DFT results

Task: estimate the DFT-HSE06 result for Ga2SnCl8 (C2/m, #12).
Answer: calculated electronic band gap 4.3 eV

Task: estimate the DFT-HSE06 result for Cs2K4TlP3 (P1, #1).
Answer: calculated Eg (direct) 1.34 eV

Q: What does DFT-HSE06 give for As4TeSe5 (P-1)?
A: The calculated electronic band gap is 1.8 eV.
In experiments on As2Se2.5Te0.5 (alloy, amorphous), the optical gap is 1.13 eV (298 K, photon energy where absorption coefficient is about 8 cm-1, optical transmission).

Task: estimate the DFT-r2SCAN result for V3S4 (P6_3/m, #176).
Answer: calculated electronic band gap 0.0 eV

Task: estimate the DFT-r2SCAN result for CsCu3CdF12 (R3m, #160).
Answer: heat of formation -2.0 eV per atom

Task: estimate the PBE with independent particles and HSE06's gap, at 589 nm result for PmLuO3 (Cm, #8) (gap: HSE06, wavelength: 589, thickness: 500) (remark: 4f levels left out).
Answer: refractive index n at 589 nm (below the direct band gap) 2.08 and birefringence Δn at 589 nm for a photon energy below the direct gap 0.047

Task: estimate the PBE+U result for Na2CuFeO4 (C2/m).
Answer: crystal density 4.40 g cm⁻³

Q: What does DD-RSH-CAM with spin-orbit coupling give for MgI2 (Fd-3m)?
A: The calculated electronic band gap is 4.8 eV.

Task: estimate the DD-r2SCANH with spin-orbit coupling result for Cs2AgBiBr6 (Fm-3m).
Answer: calculated electronic band gap 2.4 eV
In experiments on it, the optical gap is 1.87 eV (an indirect gap, at room temperature, from the optical absorption onset).

Task: estimate the DFT-PBE result for KMnMoF6 (F-43m, #216).
Answer: maximum magnetic moment on an individual atom 4.16 μB, magnetisation μ0M 0.16 T and energy of the lowest non-ferromagnetic order relative to the ferromagnetic state -26 meV per magnetic atom

Q: What does r2SCAN+rVV10 give for KNiCoTe2 (I-4m2)?
A: The crystal density is 5.77 g cm⁻³, the energy relative to competing phases is 95 meV/atom, the cohesive energy of the solid is 3.56 eV per atom and the DOS at EF is 0.45 per eV per atom.

Task: estimate the HSEsol result for Rb2TiTeS2 (Cmcm, #63).
Answer: calculated Eg (direct) 1.61 eV, crystal density 3.77 g cm⁻³ and energy relative to competing phases -35 meV/atom

Task: estimate the r2SCAN+U result for Rb2NaCrF5 (P4/mmm, #123).
Answer: crystal density 3.66 g cm⁻³ and energy relative to competing phases 101 meV/atom

Task: estimate the DFT-r2SCAN result for Y2ZnSnBi (P6_3/mmc, #194).
Answer: heat of formation -0.9 eV per atom

Q: What does DFT-PBE give for PbICl (Pnma, #62)?
A: The V/N is 36 Å3/atom.

Q: What does vdW-DF-cx give for LiSnN (R3m, #160)?
A: The net magnetic moment μ is 0.0 μ_B/atom.

Task: estimate the DFT-HSE06 result for K2SnO2 (P2_12_12_1, #19).
Answer: net magnetic moment μ 0.0 μ_B/atom

Q: What does the Hubbard-I limit (on PBEsol, with multiplets scaled to measurement) give for RbEuO2 (R-3m, #166)?
A: The energy to transfer an electron from the filled bands into the 4f shell is 3.2 eV and the rare-earth valence (Hubbard-I) is 3.

Q: What does DFT-r2SCAN give for LaCrIrO6 (P312, #149)?
A: The crystal density is 6.76 g cm⁻³, the energy relative to competing phases is 83 meV/atom and the cohesive energy of the solid is 5.63 eV per atom.

Q: What does DFT-r2SCAN give for Hf6Ga2CN (Fm-3m, #225)?
A: The V/N is 17 Å3/atom.

Task: estimate the r2SCAN+rVV10 result for RbCuZrS3 (P2_1/m, #11) (remark: the crystal is unstable).
Answer: reaction energy for loss of solid sulfur 1.69 eV per S atom

Q: What does DFT-r2SCAN give for Cu2GeSe3 (Cm, #8)?
A: The heat of formation is -0.2 eV per atom.
Experiment gives Cu2GeSe3 (Cc) a formation enthalpy of -170 kJ/mol, or -0.3 eV per atom (at 298 K, by electromotive force measurements).

Q: What does DFT-r2SCAN give for KFe2N2 (I4/mmm)?
A: The heat of formation is -0.1 eV per atom.

Q: What does DFT-r2SCAN give for NpCu2Si2 (I4/mmm, #139) (NM calculation)?
A: The crystal density is 9.19 g cm⁻³, the cohesive energy of the solid is 4.37 eV per atom and the DOS at EF is 1.71 per eV per atom.

Task: estimate the r2SCAN+rVV10 result for In2ZrCl6 (Fm-3m, #225).
Answer: crystal density 3.63 g cm⁻³, energy relative to competing phases -43 meV/atom and cohesive energy of the solid 3.82 eV per atom

Task: estimate the DFT-r2SCAN result for RaBaPo2 (R-3m).
Answer: crystal density 6.66 g cm⁻³, energy relative to competing phases 2 meV/atom and cohesive energy of the solid 3.79 eV per atom

Q: What does DD-RSH-CAM with spin-orbit coupling give for RbKAgAs (Ama2, #40)?
A: The calculated energy by which the lowest direct gap exceeds the band gap with the DD-RSH-CAM functional is 0.07 eV.

Task: estimate the DFT-HSE06 result for VO2 (P2_1/c, #14).
Answer: maximum magnetic moment on an individual atom 0.77 μB, magnetisation μ0M 0.35 T and energy of the lowest non-ferromagnetic order relative to the ferromagnetic state 7 meV per magnetic atom

Q: What does DFT-PBE give for ScHfCu (I4mm, #107)?
A: The bulk modulus B0 is 89 GPa.

Task: estimate the DFT-r2SCAN result for AlB2AsO6 (C2).
Answer: V/N 13 Å3/atom

Q: What does r2SCAN+rVV10 give for Lu2MgSe4 (I-4m2, #119)?
A: The net magnetic moment μ is 0.0 μ_B/atom.

Q: What does r2SCAN+U give for Fe3TaO6 (P1)?
A: The maximum magnetic moment on an individual atom is 3.91 μB, the magnetisation μ0M is 0.53 T and the energy of the lowest non-ferromagnetic order relative to the ferromagnetic state is -44 meV per magnetic atom.